Calculated properties

crystal	space group	case	functional	result	experiment
ZnS	P3m1	+5.4% shear strain between [0001] and [1-100]	TASK	calculated energy band gap 3.74 eV	unstrained ZnS (sphalerite, F-43m): band gap 3.6 eV (at Γ)
KInS	P2$_{1}$/m	-	r²SCAN	ε$_{s}$ 13.1	-
CsNa2RhCl6	R-3	at 6 GPa	PET-MAD-S 1.6 (machine-learned potential)	cell volume per atom 23.4 Å3/atom	-
MnPtH$_{6}$	R-3	-	HSE06	cell volume per atom 8.6 Å3/atom	-
CuAl3	P4/nmm	-	r²SCAN	mass density 4.110 g/cc; average nearest-neighbor distance 2.643 Å; lattice constant a 2.787 Å; c-axis length 15.03 Å; ⟨d$_{NN}$⟩ (Cu site, 12-fold coordination) 2.662 Å	-
WRu$_{2}$Ni	P4/mmm	-	HSE06	bulk modulus 326 GPa	-
orthorhombic NdRh2Pt3	Cmmm	-	PBEsol	cell volume per atom 17.4 Å3/atom	-
Hf$_{2}$N$_{2}$Se	Immm	-	MVS	hole conductivity effective mass (directional harmonic mean) 0.556 m_0	-
RbBe$_{4}$As$_{3}$	P4/mmm	keeping the KBe$_{4}$As$_{3}$ lattice	GAM	calculated energy band gap 0.25 eV	-
Sc$_{2}$SbTe	P4/mmm	-	r²SCAN	in-plane ρλ product 17.67 10⁻¹⁶ Ω m²; ρ$_{0λ}$ along c 17.50 10⁻¹⁶ Ω m²; relative energy vs. the R-3m polymorph 5.94 meV/atom	-
famatinite (Cu$_{3}$SbS$_{4}$)	-	-	BLYP	enthalpy of formation -0.24 eV/atom	formation enthalpy -248 kJ/mol (powder, 298 K, EMF)
Sr$_{3}$Zn	P4/mmm	-	PET-OMAD-S (machine-learned potential)	enthalpy of formation -0.07 eV/atom	-